Calculated properties

Formula, Space group, Case, Functional, Remark, Result, experiment
platinum(II) sulfide, "P4_2/m, No. 84", "ε_[110] = -4.5%, uniaxial", r²SCAN, -, E_strain 17.51 meV atom⁻¹; uniaxial stress σ (positive in tension) -7.096 GPa, -
Zn2BaCs2Se3S, "Cm, No. 8", -, DD-r2SCANH, -, calculated energy band gap 3.42 eV, -
LaInNa2IBr5, "P1, No. 1", -, mBEEF, doubtful: it includes the strain energy of another functional's geometry, ΔH_f -1.76 eV atom⁻¹, -
BaSb2O4, "R-3m, No. 166", -, rVV10, doubtful: the cell is unstable against strain in DFT, second-order elastic constant C11 84.78 GPa; second-order elastic constant C12 90.18 GPa; second-order elastic constant C13 25.09 GPa; second-order elastic constant C33 53.75 GPa; second-order elastic constant C44 -4.25 GPa, -
GeAs2Te4, "R-3m, No. 166", "ε_[1-100] = -3.6%, uniaxial", LDA, -, volume per atom 26.3 Å^3/atom, -
B4As3N, "P-43m, No. 215", -, RPA@r2SCAN, -, BN–BAs mixing energy (F-43m endmembers as reference) 477.1 meV atom⁻¹, -
ordered Cd0.5Zn0.5Sc2O4, "F-43m, No. 216", -, HSE06+BSE, -, real part of the complex refractive index at 589 nm with excitonic effects 2.118, -
Ni2RuCa2, "Immm, No. 71", -, TM, doubtful: it includes the strain energy of another functional's geometry, ΔH_f 0.09 eV atom⁻¹, -
ordered Ta0.25Nb0.75N, "Cm, No. 8", -, r²SCAN, -, avg. distance from N to its 6 NNs 2.233 Å, -
NbTaAsN, "Pc, No. 7", -, PET-OMAD-S (machine-learned potential), -, volume per atom 15.9 Å^3/atom, -
NbTiSe, "P4/nmm, No. 129", -, rVV10, -, N(E) within ~0.4 eV of E_F 0.699 states/eV per atom, -
Mg2Sc6C, Fm-3m, -, GGA-PBEsol, -, volume per atom 21.3 Å^3/atom, -
elpasolite (AlK2NaF6), -, -, r²SCAN, without LO-TO splitting, maximum zone-center phonon frequency (no LO-TO splitting) 590 cm-1, highest zone-centre phonon 590 cm⁻¹ (infrared band)
ZnPb3STe3, "R3m, No. 160", -, r2SCAN0, -, volume per atom 36.3 Å^3/atom, -
Zn5HgCdS7, "R3m, No. 160", -, r²SCAN, -, volume per atom 21.2 Å^3/atom, -
Ga2RuCa, "P4/mmm, No. 123", -, SOGGA11, -, volume per atom 18.8 Å^3/atom, -
AgYLaSr, "P4mm, No. 99", lattice fixed to that of CaLaYAg, HSE, -, calculated energy band gap 0.00 eV, -
CrB-type calcium monosilicide, -, "ε_[100] = -1%, uniaxial", HSE, -, N(E) within ~0.2 eV of E_F 0.333 states/eV per atom; ⟨v_F⟩ 4.387 10⁵ m/s; E_strain 0.700 meV atom⁻¹; uniaxial stress σ (positive in tension) -0.935 GPa, -
aluminum nitride, -, "ε_[0001] = -1%, uniaxial", HSE, -, calculated energy band gap 5.62 eV, "unstrained AlN (wurtzite, P63mc): band gap 6.2 eV (300 K, direct)"
B1 indium nitride, -, "ε_[110] = -1.5%, uniaxial", r2SCAN+SOC, -, calculated energy band gap 0.41 eV, "unstrained InN (P63mc): band gap 0.7 eV (300 K, direct)"
Ag5ScSr, "I-4m2, No. 119", -, r2SCAN+D3(BJ)-ATM, -, volume per atom 20.9 Å^3/atom, -
K2NaH2F, Cm, -, r²SCAN, -, static k value 19.5, -
Cd2MgSeTe2, "Cm, No. 8", pressure: 4 GPa, r²SCAN, -, lowest zone-center optical phonon frequency (negative if imaginary) 31.96 cm-1; average κ_L at 300 K 2.457 W/mK; average κ_L at 300 K (isotopically pure) 2.480 W/mK, -
LaRu2Si2N, I4/mmm, +3% uniaxial strain along [110], HSE, without LO-TO splitting, maximum zone-center phonon frequency (no LO-TO splitting) 997 cm-1, -